DFT results

RuLaBa<sub>2</sub>O<sub>6</sub> [#148]; mTASK (remark: not the ground state); largest spin moment on one atom: 2.257 μB [observed: RuLaBa2O6 (P-1): ordered moment 1.96 μB (powder, for Ru, neutron diffraction)]
K<sub>4</sub>H<sub>3</sub>Cl [#65], S<sub>Cl</sub>, sublattice concentration 1/8; HLE17 (remark: doubtful: differences from other cells or methods may come from unequal k-meshes, smearings or other settings); largest spin moment on one atom: 0.550 μB
Al<sub>4</sub>CoRh<sub>2</sub>Ir (11-20) surface [#166], thickness t = 6.2 Å; r2SCAN; largest spin moment on one atom: 1.502 μB
V<sub>3</sub>SrO<sub>7</sub> [#59]; TASK; largest spin moment on one atom: 1.146 μB
IrLi<sub>3</sub>O<sub>4</sub> [#2]; PBEsol; largest spin moment on one atom: 0.800 μB
delafossite CuGaO2 [R-3m], Ru substituting for Ga, 25% Ru; mBJ (remark: doubtful: the run may have ended in a false, metastable or unconverged electronic or spin state); largest spin moment on one atom: 0.569 μB
CuMgP2O7 [C2/c]; B1WC; largest spin moment on one atom: 0.757 μB
Al<sub>3</sub>AgTi<sub>2</sub> [#166]; HSE06 (remark: doubtful); largest spin moment on one atom: 0.938 μB